orthorhombic ordered PbSe$_{0.5}$Te$_{0.5}$ (No. 74) | HSE06 | cell volume per atom: 32.0 Å3/atom
orthorhombic CsGaTe$_2$ (No. 40) | HSE06 | cell volume per atom: 48.4 Å3/atom [observed: CsGaTe2 (C2/c): volume = 38.40 Å³/atom (diffraction)]
Fe7GaAl4 (P-3m1) | HSE06 | cell volume per atom: 13.1 Å3/atom
MoIrRu3Ni3 (P-4m2) | r²SCAN | cell volume per atom: 12.8 Å3/atom
LiVOsSn (F-43m) | optB88-vdW | cell volume per atom: 15.0 Å3/atom
Au2AgCu2Zn2 (C2/m) | PBEsol | cell volume per atom: 14.3 Å3/atom
hexagonal Sc$_2$CuGe$_3$ (No. 187) | N12 | cell volume per atom: 16.5 Å3/atom
tetragonal Ir$_2$CuAl (No. 123) | PET-OMat-S (machine-learned potential) | cell volume per atom: 13.4 Å3/atom
monoclinic ordered Sc$_2$P$_{0.5}$As$_{0.5}$Bi (No. 10), ordered, space group P2/m, 46% unlike pairs | PBEsol | cell volume per atom: 22.3 Å3/atom
trigonal RuIr (No. 164), -2% (0001) biaxial strain | PBEsol | cell volume per atom: 13.4 Å3/atom
hexagonal MoAu$_2$ (No. 191) | PBEsol | cell volume per atom: 16.3 Å3/atom
C4H3F2N (Pbca) | r²SCAN+D3(BJ) (remark: doubtful) | cell volume per atom: 10.0 Å3/atom [observed: volume = 10.40 Å³/atom (120 K, diffraction)]